minrecordite (CaZnC2O6) by HSE06@PBE -> theoretical smallest valence-to-conduction band gap at the same k-point 7.138 eV
rhombohedral KLiNb2O6 [R3m, rhombohedral], +0.8% (0001) biaxial strain by DFT (PBEsol) (remark: doubtful) -> hole effective mass mh* harmonically averaged over directions 2.068 m_0
TaSi2C3 [P3m1] by rVV10 -> atomic volume 11 Å^3/atom
cubic V6CoNi [Pm-3, cubic] by DFT-LDA -> atomic volume 12 Å^3/atom
Li2CSe3 [P63/mcm] by MACE-MPA-0 (machine-learned potential) (remark: doubtful: it relaxed to a cell whose proportions differ from the given one's by over 8%) -> E_f -0.3 eV/atom
Ge2SSe [Pmn21] by LDA (VWN) -> hole effective mass mh* harmonically averaged over directions 0.308 m_0
tetragonal ZrGeO4 [I-4m2, tetragonal] by r2SCAN+rVV10 -> bulk modulus B0 198 GPa [observed: ZrGeO4 (I41/a): bulk modulus = 238 GPa (high-pressure angle-dispersive powder X-ray diffraction)]
cubic Li2AgAl [F-43m, cubic] by DFT (PBE) -> atomic volume 16 Å^3/atom [observed: volume = 16.00 Å³/atom (diffraction)]
trigonal VNbCN [P3m1, trigonal] by PET-OMat-S (machine-learned potential) -> elastic stiffness constant C44 94.33 GPa, Voigt-Reuss-Hill Poisson ratio ν_VRH 0.304, polycrystalline P-wave velocity 8.119 km s⁻¹, S-wave velocity of the polycrystalline material 4.305 km s⁻¹, elastic Debye temperature θD 664.7 K
rhombohedral CsNaF2 [R-3m, rhombohedral] by DFT (PBE) -> static k value 11
tetragonal Pb2CGe [P-4m2, tetragonal] by PET-OMAD-S (machine-learned potential) -> bulk modulus B0 57 GPa
rhombohedral BiSbSe2Te [R3m, rhombohedral] by PET-OMat-S+D3(BJ) (machine-learned potential) -> G_VRH 17.69 GPa, Hill Young's modulus EH 45.01 GPa, elastic stiffness constant C11 65.91 GPa, elastic stiffness constant C12 20.83 GPa, elastic stiffness constant C13 23.79 GPa, elastic stiffness constant C33 37.71 GPa
monoclinic NiPdSi2 [P21, monoclinic], +3% (100) biaxial strain by PET-OMat-S (machine-learned potential) -> atomic volume 13 Å^3/atom
trigonal Ce2TiO6 [P-3m1, trigonal] by DFT (PBE) -> conduction-band effective mass 3.70 m_0
orthorhombic Sn2SSe [Pmn21, orthorhombic], +3% (010) biaxial strain, out-of-plane dimension fixed by rev-vdW-DF2 -> average nearest-neighbour interatomic distance 2.712 Å, shortest bond length from S to its first coordination sphere 2.638 Å, longest S bond length in the first coordination shell 2.733 Å
orthorhombic RuV2WO10 [Pmn21, orthorhombic], +1% (001) biaxial strain by DFT (PBE) -> strain energy 1.265 meV per atom, mean in-plane stress σ∥ (positive = tensile) 1.333 GPa
hexagonal HfNb3C2N2 [P-6m2, hexagonal] by r2SCAN meta-GGA -> bulk modulus B0 301 GPa
B2 RuHf [Pm-3m, cubic] by rev-vdW-DF2 -> elastic stiffness constant C44 81.69 GPa, Voigt-Reuss-Hill Poisson ratio ν_VRH 0.286, polycrystalline P-wave velocity 4.969 km s⁻¹, S-wave velocity of the polycrystalline material 2.720 km s⁻¹, elastic Debye temperature θD 352.1 K
tetragonal GaAlSb2 [P-4m2, tetragonal], uniaxial strain ∥ [110]: +3%, transverse dimensions constant by HSE06 hybrid DFT -> theoretical electronic band gap 0.7 eV
rhombohedral Hf4VCN4 [R3m, rhombohedral] by DFT (PBE) -> E_f -1.4 eV/atom
hexagonal AlP [P63/mmc, hexagonal] by r2SCAN meta-GGA -> E_f -0.4 eV/atom [observed: AlP (zinc blende, F-43m): formation enthalpy = -167 kJ/mol, or -0.865 eV/atom (298 K)]
zinc-blende SnGe by DFT-LDA (remark: doubtful: it includes the strain energy of another functional's geometry) -> E − E(Imm2) -33.24 meV per atom
orthorhombic YSc4N5 [Immm, orthorhombic], +1.5% (001) biaxial strain by PET-OMat-S (machine-learned potential) -> strain energy 7.080 meV per atom, mean in-plane stress σ∥ (positive = tensile) 6.069 GPa
defect chalcopyrite HgGa2Se4 [I-4, tetragonal], -1.5% axial strain in the [001] direction by DFT-LDA -> hole effective mass mh* harmonically averaged over directions 0.200 m_0